{"compound": "BaZrO3 (barium zirconium oxide)", "space_group": "I4/mcm, No. 140", "measured": "BaZrO3 (cubic perovskite, Pm-3m): smallest direct gap 5.3 eV (Γ-Γ); BaZrO3 (perovskite type, Pm-3m): density 6.232 g/cm³ (X-ray cell volume); BaZrO3 (perovskite, Pm-3m): band gap 5.0 eV (powder, optical spectroscopy)", "method": "HSEsol", "calculated direct band gap [eV]": 4.74, "calculated electronic band gap E_g with SOC included [eV]": 4.71, "ρ [g/cc]": 6.38, "formation energy with respect to competing phases [meV/atom]": -50}
{"compound": "IrPd2Ta", "space_group": "I4/mmm, No. 139", "method": "r2SCAN", "total magnetic moment per atom [μB/atom]": 0.00}
{"compound": "HgZn3Si12P3", "space_group": "P-31m", "method": "r2SCAN+rVV10", "total magnetic moment per atom [μB/atom]": 0.00}
{"compound": "B4Fe3V", "space_group": "P2_1/m, No. 11", "method": "r2SCAN", "ρ [g/cc]": 6.47, "formation energy with respect to competing phases [meV/atom]": 47, "cohesive energy [eV atom⁻¹]": 5.83, "N(E_F) [per eV per atom]": 0.42}